Computed values

With DFT (r2SCAN), we obtain for Cu2CdSiTeS3 in Cm a pressure coefficient dω/dp of the highest optical phonon of 8.5 cm-1/GPa, a −d ln ω$_{max}$/d ln V of 1.26, a lowest mode Grüneisen parameter γ$_{i}$, excluding modes below 50 cm-1 of -1.7 and a B$_{0}$ of 71 GPa.

Calculations on α-silver gallium oxide with DFT (r2SCAN) yield a pressure coefficient dω/dp of the highest optical phonon of 5.4 cm-1/GPa, a −d ln ω$_{max}$/d ln V of 1.27, a lowest mode Grüneisen parameter γ$_{i}$, excluding modes below 50 cm-1 of -1.0 and a B$_{0}$ of 157 GPa. As measured, AgGaO2 (R-3m) has a bulk modulus of 172 GPa (delafossite, powder, high-pressure X-ray diffraction).

With DFT (r2SCAN), we obtain for intermetallic TiW in Cmmm a pressure coefficient dω/dp of the highest optical phonon of 1.7 cm-1/GPa, a −d ln ω$_{max}$/d ln V of 1.23, a lowest mode Grüneisen parameter γ$_{i}$, excluding modes below 50 cm-1 of 0.86 and a B$_{0}$ of 203 GPa.

Calculations on ZrSi$_{2}$ (zirconium disilicide) in Pnma with DFT (r2SCAN) yield a pressure coefficient dω/dp of the highest optical phonon of 4.1 cm-1/GPa, a −d ln ω$_{max}$/d ln V of 1.25, a lowest mode Grüneisen parameter γ$_{i}$, excluding modes below 50 cm-1 of 0.5 and a B$_{0}$ of 116 GPa.

With r²SCAN+rVV10, we obtain for silver cadmium aluminum telluride (AgCd$_{2}$AlTe$_{4}$) in I$\bar{4}$2m a pressure coefficient dω/dp of the highest optical phonon of 8.8 cm-1/GPa, a −d ln ω$_{max}$/d ln V of 1.32, a lowest mode Grüneisen parameter γ$_{i}$, excluding modes below 50 cm-1 of -0.9 and a B$_{0}$ of 46 GPa.

With DFT (r2SCAN), we obtain for barium lanthanum titanium nitride (BaLa$_{2}$TiN$_{4}$) in Cmcm a pressure coefficient dω/dp of the highest optical phonon of 5.8 cm-1/GPa, a −d ln ω$_{max}$/d ln V of 0.80, a lowest mode Grüneisen parameter γ$_{i}$, excluding modes below 50 cm-1 of -0.62 and a B$_{0}$ of 105 GPa.

Calculations on zinc manganese oxide (ZnMn$_{3}$O$_{7}$) in R$\bar{3}$ with r²SCAN+U yield a pressure coefficient dω/dp of the highest optical phonon of 5.6 cm-1/GPa, a −d ln ω$_{max}$/d ln V of 0.78, a lowest mode Grüneisen parameter γ$_{i}$, excluding modes below 50 cm-1 of 0.0 and a B$_{0}$ of 99 GPa.

Calculations on L21 Rh$_{2}$MnAl with DFT (r2SCAN) yield a pressure coefficient dω/dp of the highest optical phonon of 2.9 cm-1/GPa, a −d ln ω$_{max}$/d ln V of 1.93, a lowest mode Grüneisen parameter γ$_{i}$, excluding modes below 50 cm-1 of 1.88 and a B$_{0}$ of 197 GPa.

With DFT (r2SCAN), we obtain for SnV2O6 in P-31m (remark: In frozen waves, with the same functional and other k-points, the mode nearest to the one at 206 cm⁻¹ lies at 191, so that frequency is doubtful) a pressure coefficient dω/dp of the highest optical phonon of 5.8 cm-1/GPa, a −d ln ω$_{max}$/d ln V of 1.75, a lowest mode Grüneisen parameter γ$_{i}$, excluding modes below 50 cm-1 of -0.29 and a B$_{0}$ of 224 GPa.

Calculations on BiSeBr (bismuth selenobromide) in Pnma with r²SCAN+rVV10 yield a pressure coefficient dω/dp of the highest optical phonon of 0.9 cm-1/GPa, a −d ln ω$_{max}$/d ln V of 0.10, a lowest mode Grüneisen parameter γ$_{i}$, excluding modes below 50 cm-1 of -0.2 and a B$_{0}$ of 21 GPa.

Calculations on hafnium niobium oxide (HfNb$_{3}$O$_{6}$) in R$\bar{3}$ with DFT (r2SCAN) yield a pressure coefficient dω/dp of the highest optical phonon of 6.4 cm-1/GPa, a −d ln ω$_{max}$/d ln V of 1.23, a lowest mode Grüneisen parameter γ$_{i}$, excluding modes below 50 cm-1 of -0.78 and a B$_{0}$ of 152 GPa.

Calculations on intermetallic Pt$_{3}$Ga in I4/mcm with DFT (r2SCAN) yield a pressure coefficient dω/dp of the highest optical phonon of 1.7 cm-1/GPa, a −d ln ω$_{max}$/d ln V of 1.70, a lowest mode Grüneisen parameter γ$_{i}$, excluding modes below 50 cm-1 of -0.1 and a B$_{0}$ of 232 GPa.

With r²SCAN+rVV10, we obtain for InSiTe3 in P-31m a pressure coefficient dω/dp of the highest optical phonon of 5.9 cm-1/GPa, a −d ln ω$_{max}$/d ln V of 0.28, a lowest mode Grüneisen parameter γ$_{i}$, excluding modes below 50 cm-1 of -0.3 and a B$_{0}$ of 23 GPa.

With DFT (r2SCAN), we obtain for SmPd2Al3 in P6/mmm a pressure coefficient dω/dp of the highest optical phonon of 6.7 cm-1/GPa, a −d ln ω$_{max}$/d ln V of 1.84, a lowest mode Grüneisen parameter γ$_{i}$, excluding modes below 50 cm-1 of -0.2 and a B$_{0}$ of 120 GPa.

Calculations on ordered ZnSiAs$_{0.5}$P$_{1.5}$ in C2 with DFT (r2SCAN) yield a pressure coefficient dω/dp of the highest optical phonon of 7.2 cm-1/GPa, a −d ln ω$_{max}$/d ln V of 1.33, a lowest mode Grüneisen parameter γ$_{i}$, excluding modes below 50 cm-1 of -0.7 and a B$_{0}$ of 89 GPa.

Calculations on Ag2CuSbS4 in I-42m with DFT (r2SCAN) yield a pressure coefficient dω/dp of the highest optical phonon of 6.9 cm-1/GPa, a −d ln ω$_{max}$/d ln V of 1.29, a lowest mode Grüneisen parameter γ$_{i}$, excluding modes below 50 cm-1 of -0.2 and a B$_{0}$ of 61 GPa.